Simulation summary

| Formula | Space group | System | Theory | Calculated band gap [eV] | experiment |
|---|---|---|---|---|---|
| Li2BiSbS4 | Pmma | at 0.5 GPa | DFT-PBEsol | 0.00 | - |
| TaNbS5 | Pmn21, orthorhombic | - | PBE0@PBE | 2.61 | - |
| In3Al2P5 | R3m, rhombohedral | -1.2% biaxial strain in the (0001) plane | DFT-PBE | 1.20 | In3Al2P5 (alloy, P63mc): band gap 2.23 eV (nanostructure, 300 K, photoluminescence) |
| HgZnSe2 | R3m, rhombohedral | - | WC | 0.00 | - |
| wurtzite GaN | P63mc | - | GW (G₀W₀@PBE) | 3.27 | band gap 3.4 eV (bulk) |
| sodium thioarsenate | P-421c, tetragonal | - | HSE06@PBE | 2.54 | - |
| SiGeC2 | P-6m2, hexagonal | -2.25% biaxial strain in the (10-10) plane | GLLB-SC | 3.19 | - |
| InGa2AlSb4 | R3m, rhombohedral | -3% uniaxial strain along [11-20] | SCAN | 0.00 | - |
| Cd3ZnS4 | P-43m | at 3 GPa | PBEsol0 | 2.98 | - |
| HgCd2SeTe2 | P3m1, trigonal | - | DFT-PBEsol | 0.00 | - |
| Ba3SrNb2O9 | P63/mmc, hexagonal | at 2 GPa | revPBE | 3.41 | - |
| Cd2AsBr | R3m, rhombohedral | at 2 GPa | DFT-PBE | 0.00 | - |
| TaS2 | - | sheet, +0.8% biaxial strain in its plane | DFT-PBEsol | 0.00 | - |
| Ge3Si3N8 | C2 | - | HSE06@PBE | 4.69 | - |
| Na2Cu2TeO6 | C2/m, monoclinic | - | revPBE+D3(BJ) | 2.00 | - |
| Rb6ClBr5 | C2/m, monoclinic | +1% biaxial strain in the (100) plane | r2SCAN+D4 | 4.86 | - |